Calculated properties

We ran PET-OMat-S (machine-learned potential) on Ag2SnSe2Te in Cmc2_1, no. 36 (remark: without LO-TO splitting) and found that its maximum zone-center phonon frequency (no LO-TO splitting) is 221 cm⁻¹.
As measured, HfGeS (P4/nmm) has a volume of 17.25 Å³/atom (diffraction). When HfGeS in P4/nmm, no. 129 is calculated with DFT-LDA, the cell volume per atom is 16 Å3/atom.
When Mg2CdZnS4 in P-4m2, no. 115 is calculated with TM, the cell volume per atom is 22 Å3/atom.
We ran DFT (PBEsol) on ZrSn in P4/mmm and found that its cell volume per atom is 22 Å3/atom.
When CdHgSeTe in Pm (+1.6% uniaxial strain along [001], other dimensions held) is calculated with Stillinger-Weber (force field), the strain energy is 1.847 meV/atom and the uniaxial stress σ (positive in tension) is 1.185 GPa.
When NbMoCN in P-6m2, no. 187 is calculated with DFT (r2SCAN), the ρab (phonon-limited, 300 K) is 58.93 μΩ-cm, the phonon-limited resistivity along the c axis at 300 K is 133.6 μΩ-cm, the λ is 0.639 and the electron MFP at 300 K is 2.964 nm.
We ran DFT (PBEsol) on NaAgC2 in P4/mmm and found that its static dielectric constant ε0 is 6.
We ran DFT-LDA on CuTi2Sb3 in P-4m2, no. 115 and found that its N(E) within ~0.4 eV of EF is 0.750 states/eV per atom.